DFT results

| Crystal | Space group | Theory | Volume [Å³ per atom] | experiment |
|---|---|---|---|---|
| CrMo3Fe16Rh4 | P-43m | MACE-MPA-0 (machine-learned potential) | 12.2 | - |
| TaW | Fd-3m | r2SCAN+rVV10 | 16.6 | - |
| ordered Mg0.75Hg0.25Se0.5Te0.5 | Amm2 | r2SCAN meta-GGA | 30.5 | - |
| Pb2CdSnTe4 | P4mm | PET-OMAD-S (machine-learned potential) | 31.2 | - |
| B3 BeSe | - | HSE06 hybrid DFT | 17.0 | - |
| InAl5As6 | C2 | PET-OMAD-S (machine-learned potential) | 23.7 | - |
| Al2BP3 | Imm2 | r2SCAN+D3(BJ) | 17.1 | - |
| Mg5Zn4 | I4/mmm | r2SCAN meta-GGA | 18.0 | - |
| HfZr2S3Se3 | R3 | rVV10 | 24.4 | - |
| TaIr | Pmma | SevenNet-0 (machine-learned potential) | 16.2 | volume = 15.47 Å³/atom (diffraction) |
| NbIrCo | P63/mmc | DFT (PBEsol) | 13.6 | - |
| ordered RbAlSe1.5S0.5 | P1 | WC | 30.6 | - |
| Rh3InGaS2 | R-3m | DFT (PBEsol) | 16.5 | - |
| HfTa2Te6 | C2/m | optPBE-vdW | 29.4 | - |
| Sc5SbSe5 | C2/m | MACE-MPA-0 (machine-learned potential) | 23.1 | - |
| Ba6Au3SbAs2 | Immm | DFT (PBEsol) | 31.0 | - |
| Co4Pt3Ni | Immm | EAM (force field) | 12.3 | - |
| LaPt2PdSi2 | P-3m1 | r2SCAN+SOC | 18.0 | - |
| Ni5Ga6 | Immm | DFT (PBEsol) | 12.5 | - |
| antiperovskite Ba3SnO | - | r2SCAN+D3(BJ) | 32.6 | volume = 32.34 Å³/atom (diffraction) |
| La3GeN | P4/mbm | r2SCAN+rVV10+SOC | 25.0 | - |
| BaMgSi | Pnma | DFT (PBEsol) | 26.7 | BaMgSi (P4/nmm): volume = 27.88 Å³/atom (diffraction) |
| Ba5Zn3Cd3 | P-6m2 | PET-OMat-S (machine-learned potential) | 35.1 | - |
| ScNi2Sb | Fm-3m | SevenNet-0 (machine-learned potential) | 15.1 | - |